Calculated properties

When YbRh2Si2 (I4/mmm) is measured, the bulk modulus is 189 GPa (300 K). We ran r²SCAN on YbRh2Si2 (ytterbium rhodium silicide) in I4/mmm and found that its normalized volume derivative of the magnetic moment, (V/M)(dM/dV) is -3.57 and its inverse volume compressibility is 147 GPa.
When Hf3NbAl2C2 in P3m1 is calculated with r²SCAN, the average imaginary part of the interband relative permittivity (800–2500 nm) is 27.
When Fr6PoO6 in R-3 is calculated with r2SCAN+rVV10, the conduction-band density-of-states effective mass is 0.35 m₀, the conduction-band effective DOS at room temperature is 5.1e+18 per cm³, the energy separation between the two lowest conduction bands is 1.75 eV, the hole effective mass is 7.2 m₀, the hole density-of-states effective mass is 11 m₀ and the Nv at room temperature is 9e+20 per cm³.
We ran r²SCAN on VCrB in Pnma and found that its (ρλ)_max (worst transport axis) is 18.4 ×10⁻¹⁶ Ω m².
When AgBiMnCl6 in P-31c is calculated with r2SCAN+U+rVV10, the Mn–Cl nearest-neighbor distance is 2.54 Å, the Bi–Cl nearest-neighbor distance is 2.72 Å and the Ag–Cl nearest-neighbor distance is 2.74 Å.
When MnPt3 in I4/mmm is calculated with r²SCAN, the N(EF) is 0.63 per eV per atom.
When Ba2AgSi3 in Fmmm is calculated with r²SCAN, the colour parameter L* is 70, the CIE a* is -4, the CIE 1976 b* coordinate is 1 and the CIE 1976 a,b chroma is 4.
When Mg3As2 (magnesium arsenide) in P4_2/nmc is calculated with r²SCAN, the energy separation ΔE to the next valence band is 0.00 eV.
When AuCl5 in Cmcm is calculated with r2SCAN+rVV10, the average Bader charge of Au is 0.87 e and the average Bader charge of Cl is -0.17 e.
When MgCl2·4H2O (Pbcn) is measured, the formation enthalpy is -1893 kJ/mol for MgCl2(H2O)4 (single crystal). When MgCl2·4H2O in Pbcn is calculated with r2SCAN+rVV10, the E_f is -1.35 eV per atom.
When Pd2Ge in I4/mmm is calculated with r²SCAN, the bulk modulus is 153 GPa.
When Na5Fe3F14 in P2_1/c is calculated with r2SCAN+U, the Nv at room temperature is 1.1e+21 per cm³, the separation of the two highest valence bands in the VBM spin channel is 0.00 eV and the magnitude of the VBM offset between spin channels is 0.30 eV.
We ran r²SCAN on Nb6PdSn in Cmmm and found that its elastic tensor component C11 is 233 GPa, its elastic tensor component C12 is 155 GPa, its elastic tensor component C13 is 153 GPa, its elastic tensor component C22 is 243 GPa, its elastic tensor component C23 is 142 GPa and its elastic tensor component C33 is 237 GPa.
When La2Rh3PtGe4 in P-4m2 is calculated with r²SCAN, the real part of the dielectric constant at a wavelength of 633 nm is -2.1 and the imaginary permittivity ε″ at 633 nm is 12.
When C9H8F7NSi in P-1 is calculated with HSE, the calculated band gap Eg is 3.88 eV.
When Cd2GeSiAs4 in I-4 is calculated with r2SCAN+rVV10, the EFG Vzz (Ge) is 0.091 ×10²¹ V/m², the η of the EFG at Ge is 0.00, the magnitude of the Ge quadrupole coupling constant is 0.430 MHz, the highest ν_NQR(Ge) is 0.072 MHz, the EFG Vzz (Si) is 0.167 ×10²¹ V/m² and the η of the EFG at Si is 0.00.